At the r²SCAN+rVV10 level, CdZnSn2As4 (space group I-4) shows a Vzz(As) of -15.5 ×10²¹ V/m², an EFG asymmetry parameter η at the As site of 0.68, a magnitude of e²qQ/h at the As site of 117 MHz and a frequency of the uppermost As NQR line of 62.7 MHz.

At the r2SCAN level, triclinic Tc2As3 (space group P-1) shows a volume of 16.5 A^3/atom. In experiments on it, the volume is 16.36 Å³/atom (diffraction).